DFT results

compound; space group; system; functional; remark; result; measured
TaCo2; Fd-3m; with the lattice vectors of PuCo2; optPBE-vdW; -; minimum optical phonon frequency ω_min at the Γ point (imaginary modes negative) -76.69 1/cm; -
Sc4PSeS2; P2/m; -; PET-OMat-S (machine-learned potential); -; minimum optical phonon frequency ω_min at the Γ point (imaginary modes negative) 111.7 1/cm; -
InGa5P2Sb4; P3m1; -; MACE-MPA-0 (machine-learned potential); -; atomic volume 27.8 Å3/atom; -
Y3FeSn; Pm-3m; -; PET-OMat-S (machine-learned potential); -; E_form -0.16 eV per atom; -
FeO (ferrous oxide); P63/mmc; uud state; PBEsol+SOC; -; "D(E) averaged from about 0.4 eV below to about 0.4 eV above E_F 1.033 states/eV per atom; maximum local spin moment 3.388 Bohr magnetons; maximum on-site orbital magnetic moment (absolute value) 0.107 Bohr magnetons; energy relative to the FM-initialized state 88.43 meV per Fe atom"; FeO (Fm-3m): ordered moment = 4.03 μB (for Fe, for the composition Fe₀.₉₉O, at 8 K, by neutron diffraction, on a powder)
CsBrF2; R-3m; -; HSE06; -; calculated electronic band gap 4.91 eV; -
Co2Pt2Ni3Al7; P4/mmm; -2% biaxial strain in the (001) plane; HSE06; -; calculated electronic band gap 0.00 eV; -
Cs2MnF4 (cesium tetrafluoromanganate(II)); I4/mmm; -; HSEsol; -; bulk modulus K 38 GPa; -
Sn6Ge5C; P3m1; -; r2SCAN; -; D(E) averaged from about 0.4 eV below to about 0.4 eV above E_F 0.214 states/eV per atom; -
V5Mn4Cu; P4/mmm; with the lattice vectors of Ti5Mn4Cu; SOGGA; -; D(E) averaged from about 0.2 eV below to about 0.2 eV above E_F 0.675 states/eV per atom; -
Ru3Ni2Co2; C2/m; -; PBEsol; -; "D(E) averaged from about 0.2 eV below to about 0.2 eV above E_F 1.411 states/eV per atom; degree of spin polarisation around E_F -13.03 %; maximum local spin moment 1.215 Bohr magnetons"; -
TiNiCu4Al2; Pmmm; (010)-plane biaxial strain: -2%; SevenNet-0 (machine-learned potential); doubtful: it relaxed to a cell whose proportions differ from the given one's by over 8%; "energy difference ΔE with respect to the unstrained lattice 5.497 meV per atom; average in-plane normal stress (+ tensile, − compressive) -3.483 GPa"; -
NaLiZnTe2; I-4m2; -; PET-OMAD-S (machine-learned potential); without LO-TO splitting; highest-frequency Γ mode without LO–TO splitting 347 1/cm; -
Ti5W4Al; P4/mmm; -; r2SCAN; -; bulk modulus K 174 GPa; -
ordered CdSe0.5S0.5; Pmc21; -; AM05; -; atomic volume 26.7 Å3/atom; -
NbAu7; Fm-3m; -; SCAN; doubtful: it includes the strain energy of another functional's geometry; E_form 0.12 eV per atom; -